Computed values

- AlSb3S2Se4 (Cm, No. 8): DFT (PBEsol) average volume per atom 35.2 A^3/atom
- fluorite CdF2 (Fm-3m), -1.5% uniaxial strain along [111]: evGW@r2SCAN calculated minimum direct band gap 7.656 eV [experiment: unstrained CdF2 (Fm-3m): smallest direct gap 8.7 eV]
- BaZn (Cmcm): DFT (PBEsol) e-ph coupling constant 0.636, electronic MFP λe (T = 300 K) 3.400 nm
- PtMo3Hf2 (R-3m, No. 166): HSE06 hybrid DFT softest optical mode frequency at q = 0 (negative if unstable) 83.96 cm-1
- CaSr2Na3AsSb2 (Amm2, No. 38): r2SCAN+SOC average volume per atom 29.4 A^3/atom
- InS (Pnnm, No. 58), +0.8% biaxial strain in the (001) plane: r2SCAN meta-GGA longest S bond length in the first coordination shell 2.557 Å, strain perpendicular to the (001) plane -0.260 %
- AlGa3NAs3 (Pm, No. 6), -0.5% biaxial strain in the (001) plane: GFN1-xTB (tight binding) average volume per atom 20.2 A^3/atom
- AuFeF6 (R-3, No. 148), -0.8% biaxial strain in the (10-10) plane: BLYP magnetization M 0.38 Bohr magnetons per atom
- SnZnTeO6 (P312, No. 149): r2SCAN meta-GGA softest optical mode frequency at q = 0 (negative if unstable) 106.6 cm-1, ⟨ε∞⟩ 4.000, isotropically averaged refractive index n(λ → ∞) 2.000
- Hg5Se4Te (R3m): r2SCAN+D3(BJ) calculated bandgap 0.00 eV
- Ir2ZnSe4 (Fd-3m, No. 227): PET-OMAD-S (machine-learned potential) polycrystalline shear modulus in the Voigt-Reuss-Hill approximation 37.43 GPa, VRH-averaged elastic modulus E 99.15 GPa, elastic stiffness c11 142.0 GPa, elastic stiffness c12 70.37 GPa, elastic stiffness c44 38.54 GPa, Poisson's ratio νH in the Hill approximation 0.325
- SnInAlSrO6 (R3, No. 146), +2% biaxial strain in the (11-20) plane: r2SCAN+D3(BJ) ⟨ε∞⟩ 3.191, isotropically averaged refractive index n(λ → ∞) 1.786
- AgLiS (F-43m, No. 216): AM05 average volume per atom 17.3 A^3/atom
- ordered Ga0.5Al0.5As (R-3m, No. 166): DFT (PBEsol) (remark: without LO-TO splitting) highest Γ-point phonon frequency 233 cm-1
- beta-Ga2O3 (C2/m): r2SCAN+D3(BJ)-ATM calculated bandgap 3.02 eV [experiment: band gap 4.8 eV]
- Cu4NiRh2 (I4/mmm, No. 139), on the lattice of Rh2NiZn4: HISS magnetization M 0.36 Bohr magnetons per atom